DFT results

## Ga3InS3Se in P3m1, uniaxial strain ε = -2% along [0001]
optB88-vdW results
volume per atom: 24.3 A^3/atom

## O6Si2Sn in C222
PBE results
volume per atom: 16.5 A^3/atom

## lacunar spinel AlMo4S8 in F-43m, ε_biax = +1.5% in the (001) plane, all other strains zero
LDA results
magnetization M: 0.00 μB/atom

## chalcopyrite CuGaSe2 in I-42d, +1.6% biaxial strain in the (001) plane, other dimensions held
PBEsol results
lowest zone-center optical phonon frequency (negative if imaginary): 64.33 1/cm

## tetragonal potassium niobate, under biaxial strain of +2.25% in the (001) plane
MACE-MPA-0 (machine-learned potential) results
volume per atom: 14.0 A^3/atom
experiment: unstrained KNbO3 (P4mm): volume = 12.98 Å³/atom (diffraction)

## silicon diselenide in P42/mnm
PBEsol results
D_calc: 4.923 g/cm^3
average nearest-neighbor distance: 2.415 Å
lattice constant a: 5.909 Å
unit cell dimension c: 3.594 Å
Se-site bond length averaged over the 3 nearest neighbours: 2.465 Å
experiment: SiSe2 (phase not stated): density = 3.665 g/cm³

## Al2Cu3Ir3 in R-3m
PET-OMat-S (machine-learned potential) results
volume per atom: 13.9 A^3/atom

## CaGa2P2 in P63/mmc, at 3 GPa
HSE06@PBE results
computed minimum direct band gap: 1.645 eV

## Ta3VS10 in P4mm, at 1 GPa
PBE results
volume per atom: 32.7 A^3/atom

## Ga2N5Sc2Y in R-3m
WC results
computed E_gap: 0.91 eV

## bismuth selenide in Pnma
PBEsol results
computed E_gap: 0.85 eV
experiment: Bi2Se3 (tetradymite, R-3m): band gap = 0.27 eV (298 K)

## O3-NaO2Sc in R-3m, under biaxial strain of +3% in the (0001) plane
PBEsol results
computed E_gap: 4.00 eV